Calculated properties

MEAM (force field) predicts that CoFe2Ni5 (space group Pmmm) (remark: without LO-TO splitting) has a highest zone-center phonon of 305 cm-1.

PBEsol gives V9Nb2 (space group C2/m) a volume of 14 Å³/atom.

In the lab, NbO2 (I41/a) shows a band gap of 0.88 eV. r2SCAN predicts that NbO2 (space group Fm-3m) (remark: doubtful: a missing or small moment may come from starting with too little spin, or none) has a theoretical band gap of 0.0 eV.

PBEsol gives Nb4IrRhAl6 (space group P-3m1) a density of states within about 0.4 eV of the Fermi level of 0.552 states/eV per atom.

revTPSS gives Mg6Te5Se (space group C2/m) (+1.2% shear strain between [001] and [010]) a theoretical band gap of 0.7 eV.

MEAM (force field) gives Co2Fe2Mn3 (space group R3m) (+1% biaxial strain in the (0001) plane) a volume of 12 Å³/atom.

rev-vdW-DF2 predicts that Ag2BaBi4 (space group Cmmm) has a volume of 30 Å³/atom.

PBEsol predicts that PtRu (space group P4/mmm) (+2.25% shear strain between [001] and [100]) has a density of states within about 0.2 eV of the Fermi level of 1.337 states/eV per atom, a mean Fermi velocity of 4.833 10⁵ m/s, an energy relative to the unstrained cell of 5.239 meV/atom and a shear stress of 5.168 GPa.

LDA predicts that Co9Ta2W (space group R3m) has a density of states within about 0.4 eV of the Fermi level of 0.964 states/eV per atom.

Experiment gives SrTiO3 (Pm-3m) a volume of 11.85 Å³/atom (diffraction). PBEsol predicts that SrTiO3 (strontium titanate) (space group P4mm) has a volume of 12 Å³/atom.

MACE-MPA-0 (machine-learned potential) predicts that Ga3Li (space group Pm-3m) has a highest zone-centre vibration of the computed cell of 275.4 cm⁻¹.

MACE-MPA-0 (machine-learned potential) predicts that Ba3Ni2O6 (space group I4/mmm) has a shear modulus (Hill average) of 42.71 GPa, a Young's modulus (Hill average) of 110.0 GPa, an elastic constant C11 of 129.8 GPa, an elastic constant C12 of 70.47 GPa, an elastic constant C13 of 54.30 GPa and an elastic constant C33 of 158.8 GPa.

r2SCAN gives SrIr2O6 (space group P-31m) (+2.25% uniaxial strain along [0001], other dimensions held) a theoretical band gap of 0.0 eV.

PBEsol predicts that B2GaGeHf4 (space group P-6m2) (on the lattice of Hf4GaGeC2) has a bulk modulus of 165 GPa.

PBEsol predicts that ordered Sn2.5Ge0.5C2 (space group Cm) has a density of states within about 0.2 eV of the Fermi level of 0.212 states/eV per atom.

HSE06 gives Cs2H2SSe (space group P-1) an onset of strong absorption (10 per μm) of 4.641 eV, a reflectance at 589 nm of 7.373 %, a refractive index at 589 nm of 1.746, an extinction coefficient at 589 nm of 0.000, a refractive index at 193 nm of 1.907 and an extinction coefficient at 193 nm of 0.443.

MACE-MPA-0 (machine-learned potential) gives Mn2CrIr2CuGa2 (space group P-4m2) a shear modulus (Hill average) of 60.24 GPa, a Young's modulus (Hill average) of 161.6 GPa, an elastic constant C11 of 287.6 GPa, an elastic constant C12 of 65.61 GPa, an elastic constant C13 of 153.8 GPa and an elastic constant C33 of 200.6 GPa.

HSE06 predicts that V4Cr (space group R-3m) (-3% uniaxial strain along [0001]) has a theoretical band gap of 0.0 eV.

EAM (force field) predicts that Al8Co (space group I4/mmm) (remark: without LO-TO splitting) has a highest zone-center phonon of 276 cm-1.

r2SCAN predicts that Cl5Cs2NaNbO (space group I4mm) has a formation energy of -2.1 eV/atom.

r2SCAN gives LuO3Y (space group R-3c) a hole mass (harmonic mean over directions) of 0.916 m_e.

LC-ωPBE predicts that Cl3F3GeSi (space group C2/m) (at 1 GPa) has a theoretical smallest direct gap of 11.94 eV.

LDA predicts that AuHgSc (space group P-62m) has a density of states within about 0.2 eV of the Fermi level of 0.718 states/eV per atom.

SevenNet-l3i5 (machine-learned potential) predicts that CoSnTe (space group P21/c) has a formation energy of -0.2 eV/atom.